Simulation summary

Crystal & Symmetry & Functional & Formation energy [eV/atom] & measured \\
\hline
Ti5Si3 & P63/mcm & DFT-LDA & -0.8 & formation enthalpy = -590 kJ/mol (direct reaction calorimetry) \\
K$_{3}$Mo$_{10}$O$_{30}$ & No. 12 & r²SCAN+U & -2.0 & - \\
Tl$_{3}$TaS$_{4}$ & No. 217 & vdW-DF2 & -0.9 & - \\
HgCdSBr & No. 65 & DFT (r2SCAN) & -0.4 & - \\
Li$_{3}$NiCoMnO$_{6}$ & No. 5 & B3LYP & -1.9 & - \\
lithium hexafluorozirconate & No. 162 & DFT (PBEsol) & -3.4 & - \\
Zn3As2 & P42/nmc & DFT-LDA & -0.1 & formation enthalpy = -136 kJ/mol \\
hexagonal tungsten carbide & No. 187 & DFT (r2SCAN) & -0.2 & formation enthalpy = -9.1 kcal/mol, or -0.197 eV/atom (hexagonal) \\
thulium nickel borocarbide & No. 139 & MS2 & -0.5 & - \\
Co2TiSi & Fm-3m & BLYP & -0.5 & formation enthalpy = -245.6 kJ/mol (powder, 298 K, high-temperature direct synthesis calorimetry) \\
Pb3Bi2S6 & Cmcm & optB86b-vdW & -0.5 & - \\
SrB4O7 & Pmn21 & revPBE & -2.4 & formation enthalpy = -3332.6 kJ/mol (orthorhombic, 298 K) \\